crystal; space group; case; expt.; method; remark; result
Zn3SSeTe; Imm2; -; -; DFT-PBE; -; V/N 24.2 Å^3/atom
NiMgH2; P4/mmm; +3% biaxial strain in the (001) plane, other dimensions held; -; r2SCAN+rVV10; -; calculated energy gap 0.00 eV
ZnCu2Ni; P4/mmm; -; volume 12.01 Å³/atom (diffraction); optB86b-vdW; -; V/N 11.7 Å^3/atom
GaInN2; P3m1; +1.5% uniaxial strain along [1-100]; In0.5Ga0.5N (alloy, wurtzite, P63mc): band gap 1.75 eV (film, 295 K, optical absorption); HSE06@PBE; -; calculated minimum direct energy gap 1.289 eV
ZnS; P3m1; -; ZnS (4-layer polytype, P63mc): volume 19.81 Å³/atom (diffraction); DFT-PBE; -; V/N 20.2 Å^3/atom
SnSi4C3Ge2; R3m; at 8 GPa; -; PET-MAD-S 1.6 (machine-learned potential); -; V/N 14.5 Å^3/atom
GeSe; -; sheet, -3% biaxial strain in its plane; -; RPBE; doubtful: it relaxed to a cell whose proportions differ from the given one's by over 8%; IP 4.51 eV
GaCuSSe; Cc; +2.4% biaxial strain in the (100) plane; -; RPBE; doubtful: the gap is so narrow that the bands may be inverted; reciprocal of the direction-averaged inverse hole effective mass 0.477 m₀
Al4NbTi; P2; -; -; PET-MAD-S 1.6 (machine-learned potential); without LO-TO splitting; highest Γ-point phonon frequency 354 cm^-1
GaInS2; -; nanosheet; -; rSCAN; -; CBM effective mass 0.23 m₀
Fe6TeSe5; R3; at 2 GPa; -; DFT-PBE; -; magnetic moment per atom 0.00 μ_B/atom
SnHg5; R32; +1.5% uniaxial strain along [0001]; -; DFT-PBE; -; V/N 26.8 Å^3/atom
GaB4As5; Cm; -; -; DFT-PBEsol; -; formation enthalpy 0.01 eV per atom
Ti2ScKO6; Amm2; -; -; DFT-r2SCAN; doubtful; CBM effective mass 2.12 m₀
Al3Ga2InSb6; P31m; -; -; DFT-PBE; -; frequency of the lowest Γ-point optical mode (negative values denote imaginary frequencies) 40.53 cm^-1
MoSeTe; P-6m2; +2.25% biaxial strain in the (0001) plane, other dimensions held; -; DFT (LDA); -; "energy difference ΔE with respect to the unstrained lattice 13.63 meV atom⁻¹; avg. in-plane stress (+ = tension) 4.172 GPa"
Zn3HgS4; P3m1; -0.75% biaxial strain in the (0001) plane; -; DFT-PBE; -; "reciprocal of the direction-averaged inverse hole effective mass 0.411 m₀; energy difference ΔE with respect to the unstrained lattice 1.060 meV atom⁻¹; avg. in-plane stress (+ = tension) -0.899 GPa"
NiPtFeMn; Pmm2; -0.5% biaxial strain in the (001) plane; -; DFT-PBE; -; "a 2.714 Å; cell length b 3.567 Å; cell length c 5.421 Å; theoretical density 11.53 g cm⁻³; average distance from each atom to its closest neighbor 2.596 Å; minimum first-shell coordination distance d_min of Mn 2.601 Å"
lonsdaleite (C); P63/mmc; +2% biaxial strain in the (0001) plane; unstrained C (diamond, Fd-3m): smallest direct gap 7.3 eV (Γ25'v to Γ15c); HSE06@PBE; -; calculated minimum direct energy gap 5.951 eV
BaSi6N8; Imm2; -0.5% biaxial strain in the (100) plane; -; DFT-PBE; -; "reciprocal of the direction-averaged inverse hole effective mass 1.803 m₀; energy difference ΔE with respect to the unstrained lattice 0.731 meV atom⁻¹; avg. in-plane stress (+ = tension) -1.789 GPa"
Ge2SbGaTe5; P3m1; +1.5% biaxial strain in the (0001) plane, other dimensions held; -; rev-vdW-DF2; -; near-Fermi-level density of states (DOS, window half-width ≈ 0.2 eV) 0.294 states/eV per atom
Ti4CN3; R-3m; +1.5% biaxial strain in the (0001) plane; -; GFN1-xTB (tight binding); -; "energy difference ΔE with respect to the unstrained lattice 5.695 meV atom⁻¹; avg. in-plane stress (+ = tension) 6.047 GPa"
Pt3ZrSe8; P2/m; -0.8% biaxial strain in the (001) plane; -; PBE+D3(BJ); -; V/N 21.3 Å^3/atom
Cu2O; Pn-3m; -1.2% biaxial strain in the (111) plane; unstrained Cu2O (Pn-3m): volume 12.97 Å³/atom (diffraction); SevenNet-0+D3(BJ) (machine-learned potential); -; V/N 12.7 Å^3/atom